crystal, space group, functional, remark, result, experiment
MgTi2Si4O12, "P1, triclinic", r²SCAN+U, -, average electron effective mass 29.00 m0, -
Hf2Pt, Fd-3m, DFT (r2SCAN), -, theoretical min. direct gap (incl. SOC) 0.27 eV, -
Sr2Pt2Sn, C2/c, DFT (r2SCAN), -, unscreened Drude plasma frequency ħω_p 2.91 eV; smallest eigenvalue of the unscreened plasma frequency tensor 2.23 eV; ħω of the lowest plasmon 11.44 eV; −ε′/ε″ (633 nm) 0.01; percentage of solar radiation absorbed by an opaque slab 48 %; luminous transmittance of a 10 nm thick film 31 %, -
Pd4Cu3Sb2, "C2/m, monoclinic", DFT (r2SCAN), -, Pd 4d PDOS per atom integrated over occupied states 9.4; DOS-weighted average of E − E_F over occupied Pd 4d states -3.29 eV; Cu 3d PDOS per atom integrated over occupied states 9.8; DOS-weighted average of E − E_F over occupied Cu 3d states -2.82 eV; Sb 5s PDOS per atom integrated over occupied states 1.6; DOS-weighted average of E − E_F over occupied Sb 5s states -10.24 eV, -
Sc4SiSe2, "Cmcm, orthorhombic", DFT (r2SCAN), -, mean Bader charge on scandium atoms 1.41 e; mean Bader charge on silicon atoms -2.29 e; mean Bader charge on selenium atoms -1.67 e, -
C4H16ClN8NpO6, "C2/c, monoclinic", r²SCAN+rVV10, -, average volume per atom 9.6 Å³/atom, volume 10.12 Å³/atom (diffraction)
Rh4AgZn5, "P4/mmm, tetragonal", DFT (r2SCAN), -, CIE 1976 lightness 79; a* (CIELAB colour) -2; CIELAB b* 2; CIELAB chroma C* 2, -
PtCuAl, "C2/m, monoclinic", DFT (r2SCAN), -, ε′(633 nm) -8.8; imaginary part of the relative permittivity at 633 nm 10, -
Rh2CrGa, "Fm-3m, cubic", DFT (r2SCAN), -, NN Rh–Cr separation 2.61 Å; NN Rh–Ga separation 2.61 Å, -
ZrCuAl2, R-3m, DFT (r2SCAN), "metallic, and in good metals electrons carry most of the heat", B/G ratio 1.40; longitudinal wave speed c_L 6.82 km s⁻¹; speed of sound (transverse waves) 4.12 km s⁻¹; average sound velocity 4.56 km s⁻¹; Debye temperature 538 K; minimum lattice thermal conductivity 1.3 W/mK, -
Pt3Au2, "R-3m, rhombohedral", DFT (r2SCAN), -, Pt 5d PDOS per atom integrated over occupied states 9.0; DOS-weighted average of E − E_F over occupied Pt 5d states -2.93 eV; Au 5d PDOS per atom integrated over occupied states 9.7; DOS-weighted average of E − E_F over occupied Au 5d states -4.25 eV, -
Ca4Cu5Ge3, Cm, DFT (r2SCAN), -, Fermi-level density of states 0.25 per eV per atom, -
CdTcO4I, "C2/m, monoclinic", DFT (r2SCAN), -, mean Bader charge on cadmium atoms 1.24 e; mean Bader charge on technetium atoms 2.62 e; mean Bader charge on oxygen atoms -0.87 e; mean Bader charge on iodine atoms -0.40 e, -
Cs4Fe3F10, "Cmce, orthorhombic", r²SCAN+U, -, max. atomic-sphere spin moment m_s 3.46 μB; average spin splitting in the highest 1 eV of occupied states 0.000 eV; average spin splitting in the lowest 1 eV of unoccupied states 0.00 eV; energy by which the best altermagnetic configuration is favored over the best non-altermagnetic one 0.0 meV per magnetic atom, -
Sc8CSe4S3, "R-3m, rhombohedral", DFT (r2SCAN), "metallic, and in good metals electrons carry most of the heat", B/G ratio 1.48; longitudinal wave speed c_L 6.54 km s⁻¹; speed of sound (transverse waves) 3.89 km s⁻¹; average sound velocity 4.31 km s⁻¹; Debye temperature 486 K; minimum lattice thermal conductivity 1.1 W/mK, -
Ca3IrO6, "P2_1/c, monoclinic", r²SCAN shifted to the HSE06 gap, -, theoretical offset of the absorption onset above the band gap 0.38 eV; direct absorption onset at α = 10 μm⁻¹ 2.40 eV; α_dir(589 nm) 0.34 per μm; ideal solar cell efficiency for a 0.5 μm thick absorber with direct absorption only 16.6 %, -
CsFePuS3, "P2_1/m, monoclinic", r²SCAN+rVV10, -, magnitude of m_s(Fe) with SOC 3.22 μB; magnitude of m_s(Pu) with SOC 4.39 μB; magnitude of m_s(S) with SOC 0.12 μB; spin contribution to the total magnetic moment with SOC 0.86 μB per formula unit, -
TaCu3Po2Se2, Cmm2, r²SCAN+rVV10, -, effective electron mass in the a direction 0.58 m0; m_e*[010] 0.93 m0; c-axis electron effective mass 2.1 m0, -
CsPaH2Br8, "P-1, triclinic", r²SCAN+rVV10 shifted to the HSE06 gap, -, "refractive index at 589 nm in a direction 29° from the a axis 1.89; principal refractive index at 589 nm (27° from b) 1.90; refractive index (589 nm, 36° from c) 1.97", -
Hf(Se2O5)(SeO4), "Cc, monoclinic", DFT (r2SCAN), -, K_0 49 GPa, -
Sc8PtAl2, "Immm, orthorhombic", DFT (r2SCAN), -, max. atomic-sphere spin moment m_s 0.53 μB, -
CuFeAlSe4, "P4_122, tetragonal", DFT (r2SCAN), -, main component V_zz of the EFG tensor at Al 0.18 ×10²¹ V/m²; EFG asymmetry parameter η at the Al site 0.99; absolute value of eQV_zz/h at the aluminum nucleus 0.653 MHz; highest zero-field quadrupole resonance frequency of the Al nuclei 0.173 MHz, -
La3SnO2, "I4/mmm, tetragonal", DFT (r2SCAN), -, E_form -2.40 eV per atom, -
ScPt2Zn3, P6/mmm, DFT (r2SCAN), -, shear modulus μ 53.4 GPa; elastic modulus (E) 143 GPa; Poisson coefficient 0.34; calculated density 10.8 g/cc; K 145 GPa; universal elastic anisotropy index 0.23, -